First-principles data

TaH2, (111) film, about 10 Å thick, with O for the outermost H | HSE12 | electron work function: 4.97 eV
monoclinic RuInI6 (C2, #5) | BEEF-vdW | maximum spin magnetic moment on a single atom: 0.657 μ_B
monoclinic Pb4SnS5 (C2/m, #12), neutral missing S atom (V_{S}) (site 3 of 3), 30-site supercell | hybrid DFT (HSE06) | calculated largest gap near EF: 0.395 eV | calculated energy separation between the highest filled and lowest empty states: 0.395 eV; vs lab value: undoped Pb0.8Sn0.2S (alloy, Pnma): band gap = 1.22 eV (295 K, diffuse reflectance)
(100) monoclinic Hf2RuAu6 surface (C2/m, #12), 12.0 Å slab | BLYP (remark: doubtful: it includes the strain energy of another functional's geometry) | γ_surf: 0.53 J m-2
monoclinic LiSeAsS (Cm, #8), Ge atom occupying an As lattice site (Ge_{As}), on 1 of 8 sublattice sites | DFT (PBEsol) | cell parameter a: 5.281 Å | cell parameter along the b axis: 5.263 Å | unit-cell parameter c: 5.602 Å | relative change in volume per atom: -0.744 %
cubic Pt6ZnSb (Fm-3m, #225), neutral missing Zn atom (V_{Zn}), 32-site supercell | vdW-DF2 | density of electronic states g(E) within roughly 0.4 eV on either side of the Fermi level: 0.615 states/eV per atom
monoclinic ordered ZrSe0.25S0.75 (C2, #5) | DFT (r2SCAN) | ΔHf: -1.76 eV per atom
monoclinic SrLaAgSe3 (P21/m, #11) | HISS+SOC | calculated minimum direct energy gap: 2.308 eV | hole effective mass (harmonic mean over directions): 0.511 m_e
K4BeAs2 (R-3m), neutral K vacancy (4-fold site), 49-atom cell, from the pure elements | DFT (PBEsol) | formation energy: 1.69 eV
cubic Mn2Co21B6 (Fm-3m, #225), Ga atom occupying a B lattice site (Ga_{B}), on 1 of 6 sublattice sites | DFT (r2SCAN) | density of electronic states g(E) within roughly 0.4 eV on either side of the Fermi level: 0.895 states/eV per atom | spin polarisation near the Fermi level: -56.20 % | total spin magnetic moment of the cell: 38.39 μ_B | maximum spin magnetic moment on a single atom: 3.615 μ_B
hexagonal CoGa2Al6 (P-62m, #189) | hybrid DFT (HSE06) | density of electronic states g(E) within roughly 0.2 eV on either side of the Fermi level: 0.207 states/eV per atom
(11-20) rhombohedral CsLaTe2 surface (R3m, #160), 9.3 Å slab | hybrid DFT (HSE06) | ionization potential: 4.72 eV